{"compound": "InGaAl8P10", "space_group": "Pm", "method": "PBE", "D_calc [g cm⁻³]": 2.760, "mean nearest-neighbor separation [Å]": 2.386, "cell parameter a [Å]": 6.796, "b [Å]": 3.929, "unit-cell edge length c [Å]": 16.16, "lattice parameter β (conventional cell) [deg]": 98.04}
{"compound": "ordered Ge0.5Sn0.5O2 (010)", "space_group": "Cmmm", "system": "d_slab = 10.0 Å", "method": "PBE", "electron affinity (EA) [eV]": 6.33}
{"compound": "indium nitride (InN)", "space_group": "F-43m", "method": "PBEsol", "isotropic aggregate V_P [km/s]": 5.457, "polycrystalline shear wave velocity [km/s]": 2.760, "Debye temperature from elastic constants [K]": 369.4, "measured": "InN (P63mc): Debye temperature 660 K (298 K)"}
{"compound": "ordered W0.25Mo0.75Se2", "space_group": "P-6m2", "system": "neutral tungsten-on-molybdenum antisite defect (W_Mo) (site 1 of 2), calculated in a cell of 48 atoms", "method": "r²SCAN+D3(BJ)", "mean outward relaxation of the nearest neighbours around the defect [Å]": 0.000, "max. displacement of host atoms [Å]": 0.006}
{"compound": "NbW2O8", "space_group": "Amm2", "method": "r2SCAN", "remark": "doubtful: it includes the strain energy of another functional's geometry", "E_mix (ref. W3O8 and Nb3O8, both Cmmm) [meV per atom]": -91.24}
{"compound": "Ga3BP4", "space_group": "R3m", "method": "LAK", "remark": "doubtful: it includes the strain energy of another functional's geometry", "E_f [eV per atom]": -0.35}
{"compound": "HfTiNb2Ge8", "space_group": "C222", "method": "WC", "density of states N(E) averaged over approximately E_F ± 0.4 eV [states/eV per atom]": 0.327, "E_mix (ref. TiNbGe4 and HfNbGe4, both F222) [meV per atom]": 0.414}
{"compound": "MgPbCSe (11-20)", "space_group": "R3m", "system": "d_slab = 3.9 Å", "method": "PET-OMat-S (machine-learned potential)", "surface formation energy [J m⁻²]": 0.37}
{"compound": "tungsten disilicide (WSi2)", "space_group": "Immm", "system": "substitutional indium on the silicon site (In_Si), biaxial ε_∥ = -0.5% on (100), doping level 1/18", "method": "PBEsol", "cell parameter a [Å]": 3.186, "b [Å]": 3.255, "unit-cell edge length c [Å]": 7.775, "avg. dopant–NN distance (10 neighbors) [Å]": 2.674, "relative variation of the volume per atom [%]": 1.296}
{"compound": "In2Ga2Se3Te", "space_group": "P1", "system": "substitutional bromine on the selenium site (Br_Se) (site 1 of 3), 1 in every 12, with +1% equibiaxial strain parallel to (100) in the ordered crystal's frame", "method": "PBE+D3(BJ)", "calculated widest band gap in the vicinity of the Fermi level [eV]": 0.304, "calculated energy separation between the highest filled and lowest empty states [eV]": 0.000}
{"compound": "Na2LiCu3Cl6", "space_group": "P31m", "method": "PBE", "remark": "doubtful", "hole conductivity effective mass (directional harmonic mean) [m_e]": 1.428}
{"compound": "GeSiO4", "space_group": "C2221", "system": "(110) surface, 15.0 Å film", "method": "LDA", "electron affinity (EA) [eV]": 4.34}
{"compound": "indium monotelluride (InTe)", "space_group": "C2/m", "method": "PBEsol", "volume per atom [A^3/atom]": 30.5, "measured": "InTe (Fm-3m): volume 29.22 Å³/atom (diffraction)"}
{"compound": "Rb2ClF", "space_group": "P4/mmm", "method": "PBEsol", "highest Gamma-point phonon wavenumber of the calculated cell [cm-1]": 173.7}
{"compound": "ordered TlCl0.5Br0.5", "space_group": "R-3m", "method": "PBEsol", "lowest zone-center optical phonon frequency (negative if imaginary) [cm-1]": 34.03}
{"compound": "In3P2As (010)", "space_group": "Imm2", "system": "d_slab = 12.8 Å", "method": "RPBE", "IP [eV]": 4.90}
{"compound": "Bi3SbTe6", "space_group": "Pm", "system": "isolated sheet, 1-layer slab", "method": "PBE+D3", "IP [eV]": 5.22}
{"compound": "orthorhombic tridymite (silica)", "space_group": "C2221", "system": "(110) surface plane, d_slab = 13.2 Å", "method": "PBEsol+D3", "calculated band gap [eV]": 1.63, "measured": "bulk SiO2 (quartz, P3121): band gap 9.0 eV (approximate)"}
{"compound": "B20 RhGe", "space_group": "P213", "system": "neutral Ge vacancy, 32-atom cell, Rh-rich", "method": "PBEsol", "ΔE_f [eV]": 0.80}
{"compound": "YAl2N3 (110)", "space_group": "Cmc21", "system": "d_slab = 5.0 Å", "method": "PBEsol", "surface formation energy [J m⁻²]": 1.68}
{"compound": "Ir2Pd", "space_group": "I4/mmm", "method": "PET-OMAD-S (machine-learned potential)", "E_f [eV per atom]": 0.06}
{"compound": "chalcopyrite silver indium selenide", "method": "PBE", "volume per atom [A^3/atom]": 28.8, "measured": "volume 27.27 Å³/atom (diffraction)"}
{"compound": "ordered ZnTe0.25S0.75", "space_group": "P-43m", "system": "substitutional iodine on the tellurium site (I_Te), on 1 of 4 sublattice sites", "method": "PBE", "cell parameter a [Å]": 5.651, "avg. dopant–NN distance (4 neighbors) [Å]": 2.805, "relative variation of the volume per atom [%]": 1.113}
{"compound": "indium(I) chloride (InCl)", "system": "slab cut parallel to the (001) plane, ~9 Å thick", "method": "PBEsol", "electron affinity (EA) [eV]": 3.44}